1. anti-CdI2-type OTi2: PBEsol lowest ω_opt(Γ) (< 0 if imaginary) 163.2 cm^-1
2. Ga3Ru2 (I4/mmm), ε_[100] = +0.75%, uniaxial: r2SCAN+D3(BJ)-ATM+SOC density of electronic states g(E) within roughly 0.2 eV on either side of the Fermi level 0.338 states/eV per atom, energy relative to the unstrained structure 0.562 meV atom⁻¹, uniaxial normal stress (compression negative) 1.744 GPa
3. La2O2Sb (I4/mmm): LDA+U density of electronic states g(E) within roughly 0.2 eV on either side of the Fermi level 0.172 states/eV per atom
4. Cu2S2SnTe (Imm2), at p = 12 GPa: PBEsol (remark: doubtful: the gap is so narrow that the bands may be crossed or inverted) theoretical E_gap 0.14 eV
5. Cd2HgS4Zn (P3m1): MACE-MPA-0 (machine-learned potential) enthalpy of formation -0.54 eV/atom
6. GeHfMo (Pnma), -1% biaxial strain parallel to (010): r2SCAN length of lattice vector a 6.909 Å, b-axis lattice constant 3.573 Å, c 8.232 Å, calculated density 11.34 g/cm^3, mean NN distance 2.621 Å, shortest bond length from Mo to its first coordination sphere 2.558 Å
7. Cd6S2Te3Se (P1): HSE06 enthalpy of formation -0.65 eV/atom
8. SnC (P3m1), +2.4% biaxial strain in the (0001) plane, other dimensions held: HSE06 theoretical E_gap 1.27 eV
9. GeHf2 (I4/mcm), -2% biaxial strain parallel to (001): HISS V/N 18.7 Å^3/atom
10. Ag3Na3Sb2 (R-3m): HSE06 (remark: doubtful: it includes the strain energy of another functional's geometry) enthalpy of formation -0.32 eV/atom
11. Ag2Bi2O2SSe (P4mm): r2SCAN+D3(BJ) hole effective mass (harmonic mean over directions) 0.468 mₑ
12. Ba3Br4I4Sr (I4mm): PBEsol polycrystalline P-wave velocity 2.646 km s⁻¹, polycrystalline shear wave velocity 1.157 km s⁻¹, Debye characteristic temperature from elastic data 117.9 K
13. Hf2SnSSe5 (P3m1), +2.4% uniaxial strain along [11-20], other dimensions held: RS-DDH theoretical E_gap 1.10 eV
14. m-HfO2, -2% biaxial strain parallel to (010): r2SCAN length of lattice vector a 4.991 Å, b-axis lattice constant 5.236 Å, c 5.164 Å, calculated density 10.50 g/cm^3, mean NN distance 2.054 Å, shortest bond length from Hf to its first coordination sphere 2.022 Å [lab value: HfO2 (P21/c): a = 5.116, b = 5.172, c = 5.295 Å (on the paper's own axes); unstrained HfO2 (monoclinic, P21/c): density 10050 kg/m³, or 10.05 g/cm³]
15. As2B5N3 (Imm2): PET-MAD-S 1.6 (machine-learned potential) Hill-averaged shear modulus GH 171.1 GPa, VRH-averaged elastic modulus E 401.7 GPa, νH 0.173, polycrystalline P-wave velocity 9.547 km s⁻¹, polycrystalline shear wave velocity 6.000 km s⁻¹, Debye characteristic temperature from elastic data 960.3 K
16. Cl3CsLi2 (Immm): PET-MAD-S 1.6 (machine-learned potential) lowest ω_opt(Γ) (< 0 if imaginary) 64.93 cm^-1